## monoclinic MgCdZnTe$_3$ [Cm]
r2SCAN results
average volume per atom: 32.4 A^3/atom

## tetragonal AlP [P4$_2$/mnm]
TM results
average volume per atom: 21.2 A^3/atom

## tetragonal Cd$_4$SnS$_5$ [I4/mmm]
PBEsol results
average volume per atom: 20.4 A^3/atom

## hexagonal SrAu$_3$Ag$_2$ [P6/mmm]
PBEsol results
average volume per atom: 20.6 A^3/atom

## tetragonal YZn$_5$Sb [P4/mmm]
SevenNet-0 (machine-learned potential) results
average volume per atom: 20.6 A^3/atom

## trigonal LiIrS$_2$ [P3m1]
PET-OMat-S (machine-learned potential) results
average volume per atom: 17.4 A^3/atom

## Mg2Hg3Se3Te2 [R3m], -3% biaxial strain in the (0001) plane
PBEsol+D3(BJ) results
average volume per atom: 28.7 A^3/atom

## Pb5S2SeTe2 [C2/m]
MACE-MPA-0 (machine-learned potential) results
average volume per atom: 31.1 A^3/atom

## cubic VCr$_3$ [Fm-3m]
vdW-DF2 results
average volume per atom: 12.5 A^3/atom

## NaLiZrF6 [P312]
PET-MAD-S 1.6 (machine-learned potential) results
average volume per atom: 12.3 A^3/atom

## orthorhombic Cd$_2$HgZnSe$_3$S [Pmm2], +2.4% equibiaxial strain in (001)
LDA results
average volume per atom: 25.4 A^3/atom

## orthorhombic Mo$_2$PtNi [Pmmm]
TM results
average volume per atom: 14.0 A^3/atom

## trigonal TaNbSi$_3$C$_5$ [P3m1]
r2SCAN results
average volume per atom: 11.9 A^3/atom

## lithium niobite (LiNbO$_2$)
MS0 results
average volume per atom: 9.5 A^3/atom
measured: volume 9.66 Å³/atom (diffraction)

## rhombohedral CsTlO$_2$ [R-3m]
PBEsol results
average volume per atom: 18.0 A^3/atom

## cubic YAlF$_6$ [Fm-3m]
LDA results
average volume per atom: 15.1 A^3/atom